Calculated properties

ordered Ba0.5Sr0.25Ca0.25 (Cmmm)
functional: DFT-r2SCAN
ρ(300 K): 49.1 μΩ·cm

NiCuAl2 (P4/mmm)
functional: SCAN
density of states within about 0.2 eV of the Fermi energy: 0.233 states/eV per atom
average band velocity magnitude at EF: 9.312 10⁵ m/s

CdNiC2O6 (R-3), (0001) biaxial strain, ε = -2%
functional: r²SCAN+rVV10
largest local magnetic moment (spin contribution): 1.702 μB
E_strain: 6.273 meV atom⁻¹
avg. in-plane stress (+ = tension): -5.031 GPa

rhombohedral LaFeO3 (R-3c), at 7.5 GPa
functional: DFT-PBEsol
remark: doubtful
volume: 10.7 Å³ per atom
experiment: LaFeO3 (Pnma) at ambient pressure: volume = 12.10 Å³/atom (50 K, diffraction)

Al7P2As2Sb3 (I-4m2)
functional: DFT-r2SCAN
remark: doubtful
lattice thermal conductivity perpendicular to the c axis at room temperature: 37.82 W/m-K

V3TaRu2 (P4/mmm)
functional: DFT-r2SCAN
phonon-limited basal-plane resistivity at room temperature: 62.13 μΩ·cm
phonon-limited electrical resistivity ρc at room temperature: 69.76 μΩ·cm
dimensionless electron–phonon coupling λel-ph: 1.415
electron mean free path at room temperature: 2.706 nm

Fe6Al3VSi2 (Cmmm)
functional: DFT-HSE06
K0: 242 GPa

Ti4MoWAl6 (C2/m)
functional: HSE12s+SOC
volume: 15.6 Å³ per atom

TaNb5N6 (R32)
functional: SevenNet-l3i5 (machine-learned potential)
GH: 184.0 GPa
modulus of elasticity (Hill average): 467.2 GPa
elastic constant C11: 550.2 GPa
elastic constant C12: 252.1 GPa
elastic constant C13: 155.2 GPa
elastic constant C33: 832.5 GPa

La2PtAl3 (R-3m), under an applied pressure of 0.5 GPa
functional: DFT-HSE06
density of states within about 0.2 eV of the Fermi energy: 0.430 states/eV per atom

TiAl3-type TaPt3
functional: rSCAN
theoretical energy gap: 0.00 eV

SrPdNi4 (P-6m2)
functional: PET-OMat-S (machine-learned potential)
GH: 51.51 GPa
modulus of elasticity (Hill average): 133.5 GPa
elastic constant C11: 157.6 GPa
elastic constant C12: 68.97 GPa
elastic constant C13: 80.98 GPa
elastic constant C33: 216.8 GPa

dicalcium stannide (Ca2Sn) (Fm-3m), in the unit cell of Ca2Ge
functional: r²SCAN+D3(BJ)
theoretical minimum vertical band gap: 0.761 eV
experiment: unstrained Ca2Sn (Pnma): band gap = 0.9 eV (298 K, from conductivity slope or optical absorption edge, not stated which)

ZrTeS4 (P2/m)
functional: r²SCAN+D3(BJ)
harmonic mean of the directional hole effective masses: 0.215 m_0

Ru4Cu3NiP4 (P-43m), in the unit cell of Ru4NiPd3P4
functional: WC
remark: doubtful
density of states within about 0.4 eV of the Fermi energy: 0.454 states/eV per atom

InGa3Te3S (P3m1), (0001) biaxial strain, ε = -1%
functional: r²SCAN+D3(BJ)
lowest zone-center optical phonon frequency (negative if imaginary): 17.26 cm^-1

TaAu3 (P6_3/mmc), in the unit cell of TaRh3
functional: DFT-r2SCAN
ρ(300 K): 52.9 μΩ·cm

SiCl3 (R-3)
functional: optB88-vdW
remark: without LO-TO splitting
top zone-centre optical mode: 605 cm^-1

MgCu2SiSe3Te (Cm)
functional: SevenNet-l3i5 (machine-learned potential)
volume: 23.9 Å³ per atom

mercuric telluride (HgTe) (P4_2/mnm), (001) biaxial strain, ε = +1.5%
functional: SevenNet-0 (machine-learned potential)
volume: 39.6 Å³ per atom
experiment: unstrained HgTe (F-43m): volume = 33.70 Å³/atom (diffraction)

AgCuGa2SeSTe2 (P1)
functional: HISS
volume: 25.1 Å³ per atom

V2W (P-3m1)
functional: DFT-PBEsol
remark: without LO-TO splitting
top zone-centre optical mode: 254 cm^-1

Ta2Pd (I4/mcm)
functional: PET-MAD-S 1.6 (machine-learned potential)
remark: without LO-TO splitting
top zone-centre optical mode: 329 cm^-1

CaB2O4 (Cccm)
functional: DFT-r2SCAN
remark: without LO-TO splitting
top zone-centre optical mode: 1248 cm^-1

BeCdSeTe (Pmm2)
functional: DFT-HSE06
longest center-to-vertex distance in the Te coordination polyhedron: 2.458 Å

Sr2PdIn3 (Cm)
functional: HISS
theoretical energy gap: 0.00 eV

Ag2PbTe3 (Imm2)
functional: SOGGA
E_form: 0.03 eV atom⁻¹

magnesium orthosilicate (Mg2SiO4) (Cmc2_1), under an applied pressure of 5 GPa
functional: N12
average high-frequency dielectric constant: 3.104
polarization-averaged long-wavelength refractive index: 1.762
experiment: Mg2SiO4 (olivine) at ambient pressure: refractive index = 1.651 (at 589 nm, mean index)

InSbTeO6 (P312)
functional: DFT-HSE06
remark: doubtful: two programs disagree under PBEsol
theoretical energy gap: 2.12 eV

SrPbHf2O6 (Imm2)
functional: DFT-r2SCAN
lowest zone-center optical phonon frequency (negative if imaginary): 37.33 cm^-1

MoVS2Se2 (P-6m2)
functional: BEEF-vdW
remark: doubtful: it relaxed to a cell whose proportions differ from the given one's by over 8%
net spin moment: 0.15 μB per atom

ordered Hf0.25Zr0.75 (Pmm2)
functional: DFT-r2SCAN
dimensionless electron–phonon coupling λel-ph: 0.481
electron mean free path at room temperature: 4.211 nm